{"compound": "La2Pt8NiPd", "space_group": "P6/mmm", "system": "-1% biaxial strain in the (10-10) plane", "method": "r2SCAN meta-GGA", "electronic density of states near the Fermi level (within about 0.4 eV) [states/eV per atom]": 0.672, "E_strain [meV per atom]": 3.352, "mean in-plane stress σ_∥ (positive = tensile) [GPa]": -3.086}
{"compound": "Pb2FeTaO6", "space_group": "No. 25", "system": "+1% uniaxial strain along [001]", "method": "r2SCAN meta-GGA", "remark": "not the ground state", "V/N [Å³ per atom]": 13.2}
{"compound": "PtAgCu2", "space_group": "No. 25", "method": "SevenNet-0 (machine-learned potential)", "remark": "without LO-TO splitting", "highest optical phonon frequency at Γ [cm^-1]": 206}
{"compound": "MgSn5O6", "space_group": "No. 99", "system": "-1% biaxial strain in the (001) plane", "method": "rev-vdW-DF2", "V/N [Å³ per atom]": 17.8}
{"compound": "Ca3Mn2CoRu3As6", "space_group": "F222", "method": "DFT (PBEsol)", "V/N [Å³ per atom]": 17.1}
{"compound": "wurtzite ZnSe", "system": "started as wurtzite", "method": "HSE06 hybrid DFT", "remark": "doubtful: it includes the strain energy of another functional's geometry", "energy relative to the P63mc (form 1) phase [meV per atom]": 2.85}
{"compound": "PbSn2ZnSe4", "space_group": "No. 10", "method": "r2SCAN meta-GGA", "lattice parameter a [Å]": 7.177, "length of lattice vector b [Å]": 4.178, "cell parameter along the c axis [Å]": 7.267, "ρ [g cm⁻³]": 6.667, "nearest-neighbor distance averaged over all atoms [Å]": 2.874, "β (conventional cell) [°]": 109.3}
{"compound": "Mn2Co4AlGe", "space_group": "R-3m", "method": "optPBE-vdW", "E_f [eV atom⁻¹]": -0.30}
{"compound": "C22H18N4O6S2", "space_group": "No. 14", "system": "+1% uniaxial strain along [100]", "method": "r2SCAN+D3(BJ)", "V/N [Å³ per atom]": 9.8, "expt.": "unstrained C22H18N4O6S2 (P21/c): volume = 9.99 Å³/atom (123 K, diffraction)"}
{"compound": "MgCdSe2", "space_group": "No. 12", "method": "DFT (PBEsol)", "V/N [Å³ per atom]": 21.4}
{"compound": "hexagonal BN", "system": "+1% uniaxial strain along [1-100]", "method": "non-SCC DFTB+LJ (tight binding)", "electron effective mass [m_0]": 0.57}
{"compound": "Ga6As3Sb2Bi", "space_group": "C2/m", "method": "r2SCAN meta-GGA", "theoretical bandgap energy [eV]": 0.00}
{"compound": "FePt2Zn", "space_group": "P4/mmm", "system": "+2.4% biaxial strain in the (001) plane, other dimensions held", "method": "DFT (PBEsol)", "theoretical bandgap energy [eV]": 0.00}
{"compound": "Ge2MnSe4", "space_group": "No. 12", "system": "spins up-up-down", "method": "HSE06 hybrid DFT", "magnetization M [Bohr magnetons per atom]": 0.15}
{"compound": "IrCo5", "space_group": "C2/m", "method": "DFT-LDA", "remark": "doubtful: it includes the strain energy of another functional's geometry", "E_f [eV atom⁻¹]": 0.06}
{"compound": "C8H18N2Te4", "space_group": "No. 12", "system": "-0.75% biaxial strain in the (100) plane", "method": "rVV10", "V/N [Å³ per atom]": 13.4}